Computed values

calcite-type aluminum orthoborate by DFT (r2SCAN) → formation energy -2.96 eV/atom
MgSnO2 [#129] by rev-vdW-DF2 → calculated band gap 1.55 eV
SbGaNP [Pm] by DFT-PBEsol → mean atomic volume 18.5 Å^3/atom
KMgAs [P4/nmm], +1.5% biaxial strain in the (100) plane by DFT-PBE → calculated band gap 0.97 eV
Ga5AlN6 [#156], uniaxially strained by +0.5% along [11-20] by DFT-PBEsol → average lateral strain -0.126 %
Ca3P2 (calcium phosphide) [#164], uniaxially strained by +1% along [11-20] by DFT-PBEsol → lattice constant a 4.738 Å, c-axis lattice parameter 6.447 Å, ρ 2.408 g/cm3, average nearest-neighbor distance ⟨d_NN⟩ 2.868 Å, shortest center-to-vertex distance in the Ca coordination polyhedron 2.816 Å, longest Ca bond length in the first coordination shell 3.446 Å [measured: unstrained Ca3P2 (trigonal, R3m): density = 2.51 g/cm³]
MgCuO2 [#187] by DFT-PBE (remark: without LO-TO splitting) → highest optical phonon frequency at Γ 522 cm^-1
ScNbSn4 [#22], biaxially strained by +1% in the (010) plane by DFT-PBEsol → lattice constant a 5.590 Å, unit-cell parameter b 9.371 Å, c-axis lattice parameter 9.869 Å, ρ 7.873 g/cm3, average nearest-neighbor distance ⟨d_NN⟩ 2.932 Å, shortest center-to-vertex distance in the Sc coordination polyhedron 2.928 Å
Ni3In2Bi2 [C2/m], +2.4% biaxial strain in the (010) plane by DFT-PBEsol → mean atomic volume 19.4 Å^3/atom
ZrTaMn [Imma], -2% biaxial strain in the (010) plane by PET-OMAD-S (machine-learned potential) → strain energy E_s 11.23 meV/atom, mean biaxial stress (tension positive) -5.919 GPa
cubic Laves phase CaPd2 by DFT-PBE → mean atomic volume 19.4 Å^3/atom
Tl6Ti2VF18 [#164] by DFT (r2SCAN) → calculated E_g sampled on the k-grid (possibly larger than the full-zone gap, set to 0 when less than 0.1 eV) 0.76 eV
In2GaAlN4 [#6], +2% [010] uniaxial strain, lateral dimensions fixed by HSE06@PBE → calculated smallest valence-to-conduction band gap at the same k-point 1.633 eV
Li3V3S5Se [Cm] by PET-OMAD-S (machine-learned potential) → lowest optical phonon frequency at Γ (imaginary shown as negative) 115.8 cm^-1
hexagonal cesium magnesium chloride by PBE0@PBE → calculated band gap 7.21 eV [measured: band gap = 8.5 eV]
RbAgF3 [#221], uniaxially strained by -0.5% along [111] by DFT-PBEsol → mean atomic volume 16.2 Å^3/atom [measured: unstrained RbAgF3 (I4/mcm): volume = 16.94 Å³/atom (diffraction)]
SnCdSSe [#6] by DFT (LDA) (remark: without LO-TO splitting) → highest optical phonon frequency at Γ 216 cm^-1
epsilon-indium monoselenide by PBE+D3 → calculated smallest valence-to-conduction band gap at the same k-point 0.274 eV [measured: band gap = 1.31 eV (4 K, near-band-edge photoluminescence peak)]
Sn2GeSeTe2 [#164] by DFT-PBE (remark: without LO-TO splitting) → highest optical phonon frequency at Γ 150 cm^-1
CoV2C2 [Pnnm] by DFT-PBE → net magnetization 0.00 μB/atom
LaRu3As2 [#191] by MACE-MPA-0 (machine-learned potential) → K_0 155 GPa
Ca4Mn6O13 [#42] by PBE+U → largest single-site spin moment (m_max) 3.690 μB
CdSc2Te4 [#82] by DFT-PBE → calculated smallest valence-to-conduction band gap at the same k-point 1.675 eV
rock-salt HfC [Fm-3m] by DFT-PBEsol → mean atomic volume 12.2 Å^3/atom